Computed values

compound	space group	theory	result	observed
LiAg7	Fm-3m	DFT-PBEsol	density 9.646 g/cm³; mean distance to the nearest neighbour 2.852 Å; lattice constant a 8.066 Å; mean distance from the Ag site to its 12 nearest neighbours 2.852 Å	-
Sr3Ca	Pm-3m	DFT-PBEsol	density 2.571 g/cm³; mean distance to the nearest neighbour 4.105 Å; lattice constant a 5.805 Å; mean distance from Ca to its 12 nearest neighbours 4.105 Å; mean distance from Sr to its 12 nearest neighbours 4.105 Å	-
Au-In-Sn compound Au<sub>2</sub>InSn	P-6m2, #187	DFT-PBEsol	density 11.81 g/cm³; lattice constant a 4.273 Å; mean distance from the In site to its 6 nearest neighbours 2.831 Å	-
Cs<sub>2</sub>SnBr<sub>5</sub>Cl	I4mm, #107	DFT-r2SCAN	density 4.196 g/cm³; mean distance to the nearest neighbour 2.863 Å; lattice constant a 7.700 Å; lattice constant c 10.94 Å; mean distance from Cl to its nearest neighbour 2.465 Å; mean distance from Br to its nearest neighbour 2.628 Å	-
SrSi (strontium silicide)	Cmcm, #63	DFT-PBEsol	density 3.594 g/cm³; mean distance to the nearest neighbour 2.843 Å; lattice constant a 4.743 Å; lattice constant b 11.27 Å; lattice constant c 4.003 Å; mean distance from the Sr site to its 15 nearest neighbours 3.612 Å	density 3.39 g/cm³ (CrB type (CaSi isotype), single crystal), a = 4.826, b = 11.337, c = 4.052 Å (on the paper's own axes)
KZnSb (potassium zinc antimonide)	P-6m2, #187	DFT-PBEsol	density 4.058 g/cm³; mean distance to the nearest neighbour 2.964 Å; lattice constant a 4.488 Å; lattice constant c 5.306 Å; mean distance from the Sb site to its 3 nearest neighbours 2.591 Å	-
Ta2IrCu	I4/mmm	DFT-PBEsol	density 17.01 g/cm³; mean distance to the nearest neighbour 2.767 Å; lattice constant a 3.913 Å; lattice constant c 7.874 Å; mean distance from the Ir site to its 12 nearest neighbours 2.773 Å	-
KLaO2	R-3m	DFT-PBEsol	density 4.788 g/cm³; mean distance to the nearest neighbour 2.543 Å; lattice constant a 3.690 Å; lattice constant c 18.53 Å; mean distance from the O site to its 6 nearest neighbours 2.647 Å	density 4.72 g/cm³ (α-NaFeO2 type, X-ray density), a = 3.7, c = 18.71 Å (α-NaFeO2 type, X-ray powder diffraction)